{"compound": "SnGeBi₄Se₄Te₄", "system": "Sn_Bi (q = 0) defect (site 2 of 4) in a sheet, 28 atoms per supercell", "method": "r²SCAN", "remark": "doubtful", "vacuum work function [eV]": 5.2}
{"compound": "Al₂InB₃N₆", "space_group": "Cm", "method": "MACE-MPA-0 (machine-learned potential)", "shear modulus (VRH average) [GPa]": 67.44, "E_VRH [GPa]": 177.5, "largest normal-mode wavenumber at the simulation cell's Brillouin-zone center [cm^-1]": 1024, "mixing energy relative to AlBN₂ and InBN₂ in the Cm structure [meV atom⁻¹]": 2.296}
{"compound": "ScAlO3", "space_group": "R3c", "method": "LAK", "average electron effective mass [m_e]": 3.25}
{"compound": "Sc₂AlN₃", "space_group": "I4/mmm", "system": "(001) surface, 6.5 Å thick", "method": "GGA-PBEsol", "IP [eV]": 3.0}
{"compound": "LaRh2B2C", "space_group": "I4/mmm", "system": "(100) surface, 7.7 Å film", "method": "PET-MAD-S 1.6 (machine-learned potential)", "surface energy [J m-2]": 1.9}
{"compound": "PdTe2", "space_group": "C2/m", "method": "GGA-PBEsol", "N(E) within ~0.4 eV of E_F [states/eV per atom]": 0.490, "intraband plasma frequency ω_p (isotropic average) [eV]": 5.454, "product of resistivity and electron mean free path, averaged over directions [10⁻¹⁶ Ω m²]": 13.43, "experimental value": "PdTe2 (P-3m1): plasma energy = 4.5 eV (in the basal plane, 10 K, infrared reflectivity)"}
{"compound": "Pt₄SeS₇", "space_group": "P3m1", "method": "PET-OMat-S+D3(BJ) (machine-learned potential)", "lowest q = 0 optical phonon frequency ν_opt (minus sign if imaginary) [cm^-1]": 114.7}
{"compound": "InSb", "system": "(110) film, about 9 Å thick, with As for the outermost Sb", "method": "r²SCAN+D3(BJ)", "theoretical energy gap [eV]": 0.8}